Simulation summary

With r2SCAN, we obtain for O$_{6}$SeSrV (P-31c) a formation energy of -2.01 eV per atom. Calculations on BiHfMg (P4/nmm) with r2SCAN yield a formation energy of -0.31 eV per atom. Calculations on GaHf$_{2}$Ti (P4/mmm) with r2SCAN yield a formation energy of -0.27 eV per atom. With r2SCAN, we obtain for Ag$_{2}$ClNO$_{3}$ (Pnma) a formation energy of -0.40 eV per atom. Calculations on CaAs2I8 (P-1) with r²SCAN+rVV10 yield a formation energy of -0.62 eV per atom. With r2SCAN, we obtain for NdPO4 (P6222) a formation energy of -3.22 eV per atom. Experiment gives NdPO4 (monazite, P21/c) a formation enthalpy of -1965 kJ/mol (powder, 298.15 K, high temperature drop solution calorimetry). Calculations on AuCa$_{3}$Ga$_{3}$Sn$_{2}$ (P-62m) with r2SCAN yield a formation energy of -0.60 eV per atom. With r2SCAN, we obtain for InMg$_{2}$Sc (Cmcm) a formation energy of -0.29 eV per atom. With r2SCAN, we obtain for ScMgMo (P4/nmm) a formation energy of -0.03 eV per atom. Calculations on SbTaZr (I4/mmm) with r2SCAN yield a formation energy of -0.54 eV per atom. With r2SCAN, we obtain for InTi$_{2}$ (Cmcm) a formation energy of -0.22 eV per atom. With r²SCAN+rVV10, we obtain for TcHBrCl6 (P1) a formation energy of -0.71 eV per atom. Calculations on YZn$_{12}$ (I4/mmm) with r2SCAN yield a formation energy of -0.21 eV per atom. With r2SCAN, we obtain for Hf$_{6}$MgZr (Amm2) a formation energy of 0.05 eV per atom. Calculations on Ca$_{2}$N$_{2}$NiRh (Pmmm) with r2SCAN yield a formation energy of -0.73 eV per atom. With r²SCAN+rVV10, we obtain for C$_{16}$H$_{14}$N$_{2}$OS (P2$_{1}$) a formation energy of 0.00 eV per atom.